{"formula": "WMoS3Se", "sg": "P3m1", "case": "biaxial ε∥ = -1.2%, (0001) plane", "xc": "PBE+D3(BJ)", "average volume per atom [A^3/atom]": 17.5}
{"formula": "ZnAl2Se4 (zinc aluminum selenide)", "sg": "Aem2", "experimental value": "ZnAl2Se4 (I-4): volume 23.58 Å³/atom (diffraction)", "xc": "PBE", "average volume per atom [A^3/atom]": 24.9}
{"formula": "ordered Mg0.25Cd0.75", "sg": "P-6m2", "experimental value": "Mg0.25Cd0.75 (P63/mmc): volume 21.22 Å³/atom (diffraction)", "xc": "PBE", "average volume per atom [A^3/atom]": 22.4}
{"formula": "PtSe", "sg": "F-43m", "xc": "PBEsol", "average volume per atom [A^3/atom]": 22.1}
{"formula": "RbPbI2Br", "sg": "Pmmm", "case": "pressure: 8 GPa", "xc": "PBEsol", "average volume per atom [A^3/atom]": 32.9}
{"formula": "beta′-AuZn", "case": "biaxial ε∥ = -3.6%, (001) plane", "experimental value": "unstrained AuZn (Pm-3m): volume 16.23 Å³/atom (diffraction)", "xc": "PBEsol", "average volume per atom [A^3/atom]": 15.3}
{"formula": "MnBi2Se4", "sg": "C2/m", "case": "-1.5% biaxial strain in the (001) plane", "xc": "PET-OMat-S (machine-learned potential)", "average volume per atom [A^3/atom]": 27.2}
{"formula": "MnFePdNi5", "sg": "P4/mmm", "xc": "MACE-MPA-0 (machine-learned potential)", "average volume per atom [A^3/atom]": 12.0}
{"formula": "In4AsN3", "sg": "P-43m", "case": "+2.25% uniaxial deformation along [111]", "xc": "GFN1-xTB (tight binding)", "average volume per atom [A^3/atom]": 19.5}
{"formula": "GaAlNAs", "sg": "Pmm2", "xc": "PBEsol", "average volume per atom [A^3/atom]": 16.0}
{"formula": "ScBN2", "sg": "R3m", "case": "pressure: 1.5 GPa", "xc": "PBEsol", "average volume per atom [A^3/atom]": 9.7}
{"formula": "zinc-blende gallium mononitride", "experimental value": "GaN (P63mc): volume 11.52 Å³/atom (diffraction)", "xc": "Stillinger-Weber (force field)", "average volume per atom [A^3/atom]": 11.5}
{"formula": "Al3N2Sb", "sg": "P3m1", "xc": "LDA", "average volume per atom [A^3/atom]": 14.9}
{"formula": "InVNAs", "sg": "P3m1", "xc": "LDA", "remark": "doubtful", "average volume per atom [A^3/atom]": 16.4}
{"formula": "c-boron monophosphide", "experimental value": "volume 11.77 Å³/atom (diffraction)", "xc": "PET-MAD-S 1.6 (machine-learned potential)", "average volume per atom [A^3/atom]": 11.7}
{"formula": "ZnIn2S4", "sg": "C2", "experimental value": "ZnIn2S4 (R3m): volume 22.90 Å³/atom (diffraction)", "xc": "PET-OMat-S (machine-learned potential)", "average volume per atom [A^3/atom]": 25.0}
{"formula": "InSbSeTe2", "sg": "Imm2", "case": "biaxial ε∥ = +2.4%, (001) plane", "xc": "SevenNet-l3i5 (machine-learned potential)", "average volume per atom [A^3/atom]": 30.9}
{"formula": "ordered MoS1.5Te0.5", "sg": "P-6m2", "case": "biaxial ε∥ = -2%, (0001) plane", "xc": "LDA", "average volume per atom [A^3/atom]": 18.1}
{"formula": "Au2PtSnO4", "sg": "P-3m1", "xc": "PBE", "average volume per atom [A^3/atom]": 15.5}
{"formula": "ordered MgS0.5Se0.5", "sg": "P-4m2", "xc": "revPBE+D3(BJ)", "remark": "doubtful: the cell isn't fully relaxed", "average volume per atom [A^3/atom]": 24.0}
{"formula": "NbWCN", "sg": "Pmm2", "xc": "rev-vdW-DF2", "average volume per atom [A^3/atom]": 10.8}
{"formula": "Fe", "sg": "Fm-3m", "experimental value": "Fe (Im-3m): volume 11.64 Å³/atom (10 K, diffraction)", "xc": "rVV10", "remark": "doubtful", "average volume per atom [A^3/atom]": 10.3}
{"formula": "Hf2SnSiO8", "sg": "I-4m2", "xc": "PBE", "average volume per atom [A^3/atom]": 12.3}
{"formula": "In2NP", "sg": "P3m1", "xc": "PBEsol", "average volume per atom [A^3/atom]": 20.0}